Computed values

According to rigid-ion Morse (force field), cubic SrTiO3 (-1.6% biaxial strain parallel to (001)) has a volume per atom of 12 A^3/atom. When unstrained SrTiO3 (Pm-3m) is measured, the volume is 11.91 Å³/atom (diffraction).

According to MS2, an atomically thin sheet of GeBiSbSe4 (remark: doubtful) has a CBM depth below vacuum of 5.6 eV.

According to PBE+D3(BJ), the niobium molybdenum rhenium sulfide NbMo2ReS8 in P-6m2 (+0.8% biaxial strain parallel to (0001)) has an out-of-plane strain normal to (0001) of -0.208 %.

At the LDA (VWN) level, Zr3Ge3N8 in R-3m shows an electron band mass of 0.54 m_e.

According to PET-MAD-S 1.6 (machine-learned potential), B2CS in R3m has a volume per atom of 9 A^3/atom.

According to GGA-PBEsol, cubic BaTiO3 (under 4 GPa, starting from the orthorhombic Imma phase) has a volume per atom of 12 A^3/atom. In experiments on BaTiO3 (Pm-3m) at ambient pressure, the volume is 12.86 Å³/atom (diffraction).

At the GGA-PBEsol level, HfWO5 in Amm2 shows a mean density of states in a window of roughly ±0.2 eV centred on E_F of 0.089 states/eV per atom.

At the AM05 level, Ti6BSi2 in P-62m (shear strain of +3% between the [1-100] and [0001] directions) shows a N(E_F) of 0.612 states/eV per atom.

According to PET-OMAD-S (machine-learned potential), the tin germanide SnGe2 in Pnnm (remark: doubtful: it relaxed to a cell whose proportions differ from the given one's by over 8%; without LO-TO splitting) has a maximum zone-center phonon frequency (no LO-TO splitting) of 212 1/cm.

According to MACE-MPA-0 (machine-learned potential), the zirconium platinum silicide ZrPtSi in Pnma (shear strain of +3.6% between the [001] and [010] directions) (remark: without LO-TO splitting) has a maximum zone-center phonon frequency (no LO-TO splitting) of 346 1/cm.

According to GGA-PBEsol, the tungsten gallium aluminum carbide W4GaAlC2 in P-6m2 has a volume per atom of 13 A^3/atom.

At the SevenNet-l3i5 (machine-learned potential) level, Sr2HfZrO6 in Amm2 shows a formation energy from the elements of -3.3 eV atom⁻¹.